Task: estimate the PBE+U result for the neutral point defect v_Hf (site 1 of 2) in AlHf2VO8 (space group I-4) (supercell size: 24 atoms).
Answer: net spin magnetization integrated over the cell 4 Bohr magnetons and maximum atom-resolved spin moment 0.428 Bohr magnetons

Q: What does DFT (PBE) give for Mg5S3Te2 (space group I-4m2)?
A: The V/N is 27.1 Å^3/atom.

Q: What does DFT (PBE) give for a neutral Al-on-Zr antisite in Zr2AlC MAX phase (space group P63/mmc) (32-atom cell)?
A: The density of states within about 0.4 eV of the Fermi energy is 0.407 states/eV per atom.

Q: What does DFT (PBE) give for the (10-10) surface of wurtzite GaP (space group P63mc) (6.6 Å film)?
A: The ionization energy is 5.28 eV.
In experiments on GaP (F-43m), the ionisation energy is 6.01 eV.

Q: What does DFT-LDA give for a sheet of BP (space group P63/mmc) (3 layers)?
A: The energy of cleavage is 0.17 J/m2.

Q: What does DFT (PBEsol) give for Cr6Cu2CN (space group Fm-3m)?
A: The V/N is 10.6 Å^3/atom.

Q: What does r2SCAN meta-GGA give for the (11-20) surface of Cd2ZnS2Se (space group P3m1) (slab thickness = 8.3 Å)?
A: The electron affinity is 4.10 eV.

Task: estimate the MS2 result for zircon-type TbVO4.
Answer: magnetic moment per atom 1.00 Bohr magnetons per atom

Q: What does DFT-LDA give for the (110) surface of InAs (slab thickness = 10.9 Å) (remark: doubtful: it includes the strain energy of another functional's geometry)?
A: The E_surf is 0.63 J/m2.
When it is measured, the surface energy is 0.43 J/m² (single crystal, (110) face, indentation).

Task: estimate the DFT (PBE) result for AgAlSSe (space group Cc).
Answer: shortest interatomic distance d_min 2.288 angstrom

Q: What does DFT (PBEsol) give for GaBN2 (space group R3m)?
A: The a-axis length is 2.881 angstrom, the cell parameter along the c axis is 14.29 angstrom, the mass per unit volume is 5.265 g/cm³, the average nearest-neighbor distance is 1.649 angstrom and the average bond length from Ga to its 4 closest atoms is 1.873 angstrom.

Q: What does DFT (PBE) give for PbCdSSe (space group R3m)?
A: The CBM effective mass is 0.16 mₑ.

Task: estimate the PET-OMAD-S (machine-learned potential) result for the neutral point defect V_C (site 2 of 3) in Si5C3 (space group Pm) (supercell of 32 atoms, under silicon-rich conditions).
Answer: defect formation enthalpy ΔHf 0.07 eV

Q: What does DFT (PBE) give for the (010) surface of ZrS2 (space group P2_1/c) (slab thickness = 12.7 Å)?
A: The calculated band gap is 0.77 eV.
In experiments on bulk ZrS2 (P-3m1), the band gap is 1.78 eV (single crystal, optical absorption).

Q: What does DFT (PBEsol) give for Mg2Cd2S2TeSe (space group Pm)?
A: The E_f is -0.85 eV/atom.

Q: What does DFT-LDA give for the (100) surface of C54 TiGe2 (space group Fddd) (slab thickness = 6.2 Å)?
A: The vacuum work function is 4.28 eV.

Q: What does DFT (PBE) give for a neutral Mg-on-Zn antisite (site 2 of 2) in MgCd2Zn3O6 (space group C222) (24-atom cell)?
A: The mean radial displacement of the defect's first coordination shell (positive outward) is -0.015 angstrom and the maximum host-atom displacement Δr_max is 0.017 angstrom.

Task: estimate the DFT (PBEsol) result for the (11-20) surface of ordered Ga0.5Al0.5As (space group P3m1) (slab thickness = 4.0 Å).
Answer: calculated band gap 1.92 eV

Q: What does DFT (PBE) give for the (10-10) surface of epsilon-Fe (slab thickness = 8.5 Å) (remark: doubtful)?
A: The vacuum work function is 4.79 eV.
As measured, Fe (Im-3m) has a work function of 4.7 eV (approximate value, photoelectric).

Task: estimate the DFT (PBEsol) result for the neutral point defect C_Si in 3C-SiC (space group F-43m) (supercell of 54 atoms, under silicon-rich conditions).
Answer: defect formation enthalpy ΔHf 4.21 eV

Q: What does DFT-LDA give for the (010) surface of ordered GaP0.25As0.75 (space group Cm) (slab thickness = 6.0 Å)?
A: The ionization energy is 5.27 eV.

Q: What does DFT (PBE) give for the neutral point defect Mn_Ni in MnNiP (space group P-62m) (supercell size: 27 atoms)?
A: The density of states within about 0.4 eV of the Fermi energy is 0.611 states/eV per atom, the spin polarization ratio near the Fermi energy is -39.57 %, the net spin magnetization integrated over the cell is 23.19 Bohr magnetons and the maximum atom-resolved spin moment is 2.508 Bohr magnetons.

Q: What does r2SCAN meta-GGA give for a neutral C vacancy (site 4 of 5) in Sn2Si4C5Ge (space group Cm) (36-atom cell, from the pure elements)?
A: The defect formation enthalpy ΔHf is 1.47 eV.

Q: What does DFT (PBEsol) give for ordered NiGe0.5Si0.5 (space group Pmn2_1)?
A: The density of states within about 0.2 eV of the Fermi energy is 0.286 states/eV per atom.

Q: What does PBE+D3(BJ) give for GaSe (space group P-6m2)?
A: The V/N is 24.4 Å^3/atom.
Experiment gives it a volume of 24.14 Å³/atom (diffraction).

Q: What does DFT (PBE) give for the point defect Ni_Fe (14-fold site) in Fe8CN (space group Fm-3m) (12.5% Ni doping)?
A: The a-axis length is 7.553 angstrom, the ⟨d⟩ from the doped site to its 2 NNs is 1.868 angstrom and the volume change per atom is -0.916 %.

Q: What does rev-vdW-DF2 give for Cu2ZnSnSSe3 (space group P1)?
A: The V/N is 23.1 Å^3/atom.

Task: estimate the DFT (PBEsol) result for HfTa3WC5 (space group Imm2).
Answer: density of states within about 0.4 eV of the Fermi energy 0.326 states/eV per atom

Q: What does PET-MAD-S 1.6 (machine-learned potential) give for PdSn (space group Pnma)?
A: The E_f is -0.50 eV/atom.

Q: What does DFT (PBEsol) give for the (10-10) surface of NiAl (space group R-3m) (slab thickness = 4.7 Å)?
A: The E_surf is 1.71 J/m2.

Task: estimate the DFT (PBEsol) result for the (010) surface of BaZrFe4P4 (space group C2/m) (slab thickness = 5.7 Å) (remark: doubtful).
Answer: density of states within about 0.2 eV of the Fermi energy 0.919 states/eV per atom

Q: What does DFT (PBEsol) give for ordered Hf0.5Zr0.5N (space group P-6m2)?
A: The a-axis length is 3.143 angstrom and the cell parameter along the c axis is 5.414 angstrom.